Calculated properties

According to PBEsol, VTaC₂ in #166 has a bulk modulus of 328 GPa.

According to r2SCAN+rVV10, CeBiOS2 in R-3m has a net magnetization of 0.00 μ_B/atom.

At the HSE06 level, NbLiO₂ in #194 shows a volume of 9.4 Å3/atom. As measured, NbLiO2 (P63/mmc) has a volume of 9.66 Å³/atom (diffraction).

According to HSE06, half-Heusler SnRhNb has a calculated bandgap of 1.31 eV.

According to r2SCAN, cubic SrSnO3 in Pm-3m has a modulus of rigidity (G) of 102 GPa and a Young's modulus of 254 GPa.

At the HSE06 level, HfCs₂S₄ in #63 shows a calculated minimum direct band gap of 2.53 eV.

At the the study of doping limits (r2SCAN, against HSE06's band edges) level, Bi₆Ca₄O₁₃ in #38 shows an n-type dopability limit below the conduction-band minimum (CBM) of 0.61 eV and a p-type doping limit above the VBM of 0.93 eV.

At the r2SCAN level, a neutral nitrogen vacancy defect in Zr₂ScNaN₄ in #166 shows a total magnetic moment difference (cell with one vacancy minus perfect cell) of 0.00 Bohr magnetons.

According to an estimate of Ce³⁺'s light (r2SCAN+U ΔSCF and a learned potential's force constants), Ca₂Sr₂Ba₂RbH₅S₄ in #12 has an estimated Ce³⁺ Stokes shift of 0.36 eV and an estimated bandwidth of each component of the Ce³⁺ emission doublet at 300 K of 327 meV.

According to RPBE, the (101̄4) HfUC₂ surface in #166 has an adsorption energy of intact N₂ (RPBE) of -0.35 eV.

According to r2SCAN, Pd₄AsS₇ in #1 has a heat of formation of -0.32 eV per atom.

At the r2SCAN level, G-phase Ni₁₆Mn₆Si₇ shows a bulk modulus of 180 GPa.

At the r2SCAN+rVV10 level, the (0001) SnNaP surface in #186 shows a surface energy σ of 0.54 J m-2.

At the r2SCAN level, ZnCaSi in #194 shows a net magnetization of 0.00 μ_B/atom.

According to r2SCAN+rVV10, SrNaKTeI₂ in #72 has an electron band mass of 0.60 m0.

At the r2SCAN+rVV10 level, PtSrSb in #187 shows a heat of formation of -1.06 eV per atom.